- HgCdBr4, nanosheet, +3.2% uniaxial strain in its plane, at right angles to a shortest lattice vector: GGA-PBE IP 7.05 eV
- MnAuCs2Cl6 (space group P-3m1), at 6 GPa: GGA-PBE volumetric strain -20.77 %
- Ni2PtIrSi4 (space group Pm): r²SCAN length of lattice vector a 5.288 angstrom, lattice parameter b 3.481 angstrom, c lattice constant 5.834 angstrom, density 9.541 g/cm³, nearest-neighbor distance averaged over all atoms 2.349 angstrom, β angle of the conventional unit cell 90.28 °
- ZrSnO3 (space group Pm-3m), started as Pmmm: r²SCAN atomic volume 14.3 A^3/atom
- Tl2VCS (space group P-6m2): r²SCAN (remark: doubtful: it includes the strain energy of another functional's geometry) enthalpy of formation 0.14 eV/atom
- CdB2ZrO6 (space group R-3), +2% biaxial strain in the (0001) plane, other dimensions held: GGA-PBEsol effective mass of electrons 0.60 m₀
- Ni2PtFe (space group Pmm2), -0.75% uniaxial strain along [100]: EAM (force field) E(ε) − E(0) 0.202 meV per atom, uniaxial stress σ (positive in tension) -0.676 GPa
- ReWO6 (space group P4/mmm), -3.6% biaxial strain in the (001) plane, other dimensions held: r²SCAN calculated band gap 0.00 eV
- P2TaNbO8 (space group Pm): HSE06@PBE calculated band gap 3.14 eV
- Co8EuP5 (space group Pmmn): PBE+U largest local magnetic moment (spin contribution) 6.680 μB
- ZrHf2Se6 (space group P-3m1), +0.8% biaxial strain in the (0001) plane: rev-vdW-DF2 atomic volume 25.7 A^3/atom
- AlNbO4 (space group Cmmm), +1% biaxial strain in the (001) plane: HSE06@PBE calculated band gap 3.35 eV
- Ti3NbSi8 (space group Cm): GGA-PBEsol average Nb-site bond length (10 nearest neighbors) 2.676 angstrom
- Mg4HfSnSi2N8 (space group P1): GGA-PBE orientationally averaged effective hole mass (harmonic average) 2.551 m₀
- molybdenum phosphide (space group P6_3/mmc), +1.5% uniaxial strain along [1-100]: GGA-PBEsol E(ε) − E(0) 2.661 meV per atom, uniaxial stress σ (positive in tension) 4.111 GPa
- K4SnO4 (space group P-1), -1.5% biaxial strain in the (001) plane, other dimensions held: MACE-MPA-0 (machine-learned potential) E(ε) − E(0) 2.277 meV per atom, average in-plane normal stress (+ tensile, − compressive) -1.192 GPa
- BiNaF2I2 (space group P4mm): SevenNet-l3i5 (machine-learned potential) (remark: doubtful: it relaxed to a cell whose proportions differ from the given one's by over 8%) atomic volume 27.8 A^3/atom
- 1T-hafnium diselenide, +1.2% shear strain between [11-20] and [0001]: PBE+D3(BJ) lowest optical phonon frequency at Γ (imaginary shown as negative) 98.49 cm⁻¹
- Ba3Ti2SnO9 (space group Amm2), +2.4% uniaxial strain along [001]: rigid-ion Morse (force field) (remark: doubtful) E(ε) − E(0) 5.387 meV per atom, uniaxial stress σ (positive in tension) 5.393 GPa
- Cr5B2Si (space group I4/mcm): GGA-PBE length of lattice vector a 5.589 angstrom, c lattice constant 10.36 angstrom
- Sn3SrBa2O9 (space group Cmmm): GGA-PBE atomic volume 14.8 A^3/atom
- α-GaPO4 (space group P3121), -1.5% biaxial strain in the (0001) plane: SevenNet-0+D3(BJ) (machine-learned potential) E(ε) − E(0) 1.327 meV per atom, average in-plane normal stress (+ tensile, − compressive) -1.126 GPa
- anatase-type zirconia, -1% biaxial strain in the (110) plane: GGA-PBEsol lowest optical phonon frequency at Γ (imaginary shown as negative) 114.5 cm⁻¹, average electronic part of the relative permittivity 4.482, n_avg (long-wavelength limit, mean over directions) 2.117 [experiment: unstrained ZrO2 (phase not stated): electronic permittivity = 4.8 (refractive index squared), refractive index = 2.2 (average index)]
- GaInS3 (space group R32): HSE06@PBE calculated band gap 1.32 eV [experiment: GaInS3 (P61): band gap = 2.73 eV (imaging spectroscopic ellipsometry)]
- zirconium silicate (space group P-3m1): RPBE enthalpy of formation -2.78 eV/atom [experiment: ZrSiO4 (phase not stated): formation enthalpy = -2034.7 kJ/mol (298 K)]
- lead titanate (space group Pm-3m), on the lattice of PbZrO3: GGA-PBE calculated E_g^dir 1.710 eV
- GaBN2 (space group R3m), at 20 GPa: WC effective mass of electrons 0.43 m₀
- Co3Ni5B4 (space group Amm2), at 4 GPa: GGA-PBE length of lattice vector a 4.210 angstrom, lattice parameter b 6.998 angstrom, c lattice constant 7.005 angstrom, density 8.262 g/cm³, nearest-neighbor distance averaged over all atoms 2.066 angstrom, distance from nickel to the closest atom in its first coordination shell 2.104 angstrom
- Al3As2P (space group P3m1): GGA-PBEsol orientationally averaged effective hole mass (harmonic average) 0.264 m₀
- zinc selenide (space group Fm-3m): LDA average DOS within approximately ±0.2 eV of the Fermi level 0.353 states/eV per atom, average Fermi velocity 5.264 10⁵ m/s, G_VRH 48.48 GPa, Young's modulus E in the Hill approximation 123.9 GPa, C11 175.2 GPa, C12 51.53 GPa [experiment: ZnSe (F-43m): shear modulus = 29.1 GPa; ZnSe (cubic, F-43m): Young's modulus = 67.2 GPa]
- Ge2N2O (space group Cmc21), +2.4% biaxial strain in the (100) plane: PW91 calculated E_g^dir 2.357 eV
- lanthanum aluminate (space group Imma), at 9 GPa: LDA density 7.010 g/cm³, nearest-neighbor distance averaged over all atoms 1.976 angstrom, shortest distance between aluminum and a neighbouring atom 1.854 angstrom [experiment: LaAlO3 (perovskite, R-3c) at ambient pressure: density = 6.532 g/cm³ (from unit-cell volume)]